Computed values

| crystal | space group | case | functional | result | experimental value |
|---|---|---|---|---|---|
| MnFeP2O7 | Pc | - | r2SCAN+U | volume 17.2 Å3/atom | - |
| Mg2CdZn2Te5 (magnesium cadmium zinc telluride) | I-4m2, tetragonal | - | HSEsol | computed E_g^dir 2.26 eV; mass density 4.96 g cm⁻³; energy above the lowest-energy combination of other phases 13 meV atom⁻¹ | - |
| K3OF | R-3, rhombohedral | - | r²SCAN | E_form -1.82 eV atom⁻¹ | - |
| ScNbBO | Cmcm | - | GGA-PBE | mass density 5.94 g cm⁻³; energy above the lowest-energy combination of other phases 97 meV atom⁻¹; crystal binding energy relative to isolated atoms 6.90 eV atom⁻¹; total DOS at the Fermi energy 0.30 per eV per atom | - |
| LuBiO3 (lutetium bismuth oxide) | R-3, rhombohedral | - | r2SCANh | volume 17.3 Å3/atom | - |
| CsBa2CaF7 (cesium barium calcium fluoride) | P4/mbm, tetragonal | - | r²SCAN | mass density 4.80 g cm⁻³; energy above the lowest-energy combination of other phases 110 meV atom⁻¹; crystal binding energy relative to isolated atoms 5.05 eV atom⁻¹ | - |
| Li2Mn3Sb2O12 | R-3, rhombohedral | - | r²SCAN | mass density 4.67 g cm⁻³; energy above the lowest-energy combination of other phases 97 meV atom⁻¹; crystal binding energy relative to isolated atoms 4.57 eV atom⁻¹ | - |
| YAlB4 (yttrium aluminum boride) | Cmmm, orthorhombic | compare: mixture | LDA | computed LDA band gap 0.00 eV | - |
| CrW3N6 (chromium tungsten nitride) | C2/m, monoclinic | - | r²SCAN | rigidity modulus 220 GPa; tensile modulus 536 GPa | - |
| H2Cl2O5 | P1, triclinic | - | r2SCAN+D4 | mass density 2.06 g cm⁻³ | - |
| Na5NiO2S | P4/mmm, tetragonal | - | r²SCAN | magnetization M 0.00 Bohr magnetons per atom | - |
| MnFeO2 | C2/m | - | r2SCAN+U | mass density 5.57 g cm⁻³; energy above the lowest-energy combination of other phases 22 meV atom⁻¹ | - |
| BiOBr | Pnma | - | HSE06 | computed band-gap energy 3.62 eV | BiOBr (P4/nmm): band gap = 2.92 eV (experimental value quoted from Springer Materials) |
| Ti4RuSi3 (titanium ruthenium silicide) | I4/mcm, tetragonal | - | r²SCAN | energy above the lowest-energy combination of other phases -5 meV atom⁻¹ | - |
| Sr2BiGaO6 | I4/m | - | r²SCAN | magnetization M 0.00 Bohr magnetons per atom | - |
| GdCmO3 | P3m1, trigonal | - | r²SCAN | mass density 10.28 g cm⁻³; energy above the lowest-energy combination of other phases 22 meV atom⁻¹; crystal binding energy relative to isolated atoms 6.85 eV atom⁻¹ | - |
| (H3O)I | R3m | - | HSE06 | computed band-gap energy 4.91 eV | - |
| intermetallic CaMgPd | P-62m, hexagonal | - | GGA-PBE | B_0 51 GPa | - |
| intermetallic YTaOs4 | F-43m, cubic | - | GGA-PBE | rigidity modulus 80 GPa; tensile modulus 216 GPa | - |
| Rb2HgNiCl6 (rubidium mercury nickel chloride) | P-3m1, trigonal | - | r2SCAN+rVV10 | E_form -1.51 eV atom⁻¹ | - |
| LiAgI2 | P4/mmm | - | r²SCAN | E_form -0.81 eV atom⁻¹ | - |
| GeP | Fm-3m, cubic | - | r2SCAN+rVV10 | E_form 0.12 eV atom⁻¹ | GeP (C2/m): formation enthalpy = -21 kJ/mol, or -0.109 eV/atom (298.15 K) |
| Lu2O2S | P-3m1 | - | GGA-PBE | magnetization M 0.00 Bohr magnetons per atom | - |
| LuSb3F12 | Cm, monoclinic | - | r²SCAN | E_form -2.90 eV atom⁻¹ | - |
| LiMnO2 (lithium manganese oxide) | C2, monoclinic | - | r²SCAN | volume 8.9 Å3/atom | LiMnO2 (Pmmn): volume = 9.17 Å³/atom (diffraction) |
| Tl2SBr6 | Fm-3m, cubic | - | HSE06 | computed band-gap energy 1.90 eV | - |
| RbBiF6 (rubidium bismuth fluoride) | R-3, rhombohedral | - | HSE06 | volume 18.4 Å3/atom | volume = 16.93 Å³/atom (diffraction) |
| K4NiO4 (potassium nickel oxide) | I-42m, tetragonal | - | r²SCAN | computed band-gap energy 0.33 eV | - |
| SrHgO2 | P63/mmc | - | r²SCAN | volume 20.2 Å3/atom | SrHgO2 (P3221): volume = 20.14 Å³/atom (diffraction) |
| LuCd2TaO6 (lutetium cadmium tantalum oxide) | R3, rhombohedral | - | r2SCANh | computed band-gap energy 3.86 eV | - |
| elpasolite K2LiScF6 | - | - | HSE06 | computed E_g^dir 9.48 eV | - |
| Tl2O2(CO3) | Fmm2, orthorhombic | - | r2SCAN+rVV10 | E_form -1.01 eV atom⁻¹ | - |